Simulation summary

r2SCAN+SOC predicts that Nb4Co3Ir (I4/mmm, no. 139) (ε = -4.5% along [110], all other strain components zero) has a density of states within about 0.2 eV of the Fermi level of 0.882 states/eV per atom, an energy relative to the unstrained cell of 26.05 meV/atom and a uniaxial stress, positive in tension of -13.30 GPa. r2SCAN+D3(BJ) predicts that HfSSe (P3m1) (at 1.5 GPa) has a lowest optical phonon at the zone centre (negative if imaginary) of 23.03 cm⁻¹. PBEsol gives HgZn4SeTe4 (Cm, no. 8) (+1.5% isotropic strain within the (001) plane) a lowest optical phonon at the zone centre (negative if imaginary) of 27.73 cm⁻¹. LDA predicts that Tl3SbS3 (Cm) has a formation energy of -0.06 eV per atom. r2SCAN gives InScCu2O2Te2 (P4mm, no. 99) a density of 6.697 g/cm³, a mean distance to the nearest neighbour of 2.369 Å, a lattice constant a of 3.860 Å, a lattice constant c of 9.555 Å and a mean distance from the In site to its 4 nearest neighbours of 2.263 Å. PBEsol predicts that Ni6Ge2Si (P-62m, no. 189) (-2% isotropic strain within the (0001) plane) has a strain normal to the (0001) plane of 4.663 %. PET-OMat-S (machine-learned potential) predicts that Cu3AgIn2 (P1, no. 1) (remark: doubtful) has a shear modulus (Hill average) of 35.16 GPa, a Young's modulus (Hill average) of 93.94 GPa, a highest zone-centre vibration of the computed cell of 280.4 cm⁻¹, a Poisson's ratio (Hill average) of 0.336, a longitudinal speed of sound in a polycrystal of 4.008 km/s and a transverse speed of sound in a polycrystal of 1.992 km/s. r2SCAN gives Cu2CdSiS4 (Pmn21, no. 31) (at p = 10 GPa) a static dielectric constant of 8.9. r2SCAN gives Hf5Pd (P4/mmm, no. 123) a volume of 20.9 Å³ per atom. PBEsol gives stannite Cu2CdSnSe4 (I-42m) a volume of 24.0 Å³ per atom. In the lab, it shows a volume of 24.26 Å³/atom (diffraction). PET-OMat-S (machine-learned potential) predicts that NbRhCo2Ni2 (Imm2, no. 44) has a volume of 12.4 Å³ per atom. r2SCAN predicts that LiSrP (P-6m2, no. 187) ((11-20) plane strained biaxially by +2.4%, remaining dimensions unchanged) has a lowest optical phonon at the zone centre (negative if imaginary) of 109.6 cm⁻¹. PBEsol gives Pt4GeSi (P4mm, no. 99) a volume of 15.2 Å³ per atom. r2SCAN gives Zn3HgSSeTe2 (Cm, no. 8) a hole mass (harmonic mean over directions) of 0.191 m_e, a highest zone-centre vibration of the computed cell of 286.3 cm⁻¹ and an energy of mixing from Hg4SSeTe2 and Zn4SSeTe2 in the I-42m structure of 5.095 meV/atom. PBEsol predicts that NaBC (P63/mmc, no. 194) (-3% isotropic strain within the (0001) plane) has an energy relative to the unstrained cell of 33.01 meV/atom and a mean in-plane stress, positive in tension of -19.74 GPa. SCAN predicts that BaGa3Si (I4mm) has a density of states within about 0.2 eV of the Fermi level of 0.192 states/eV per atom.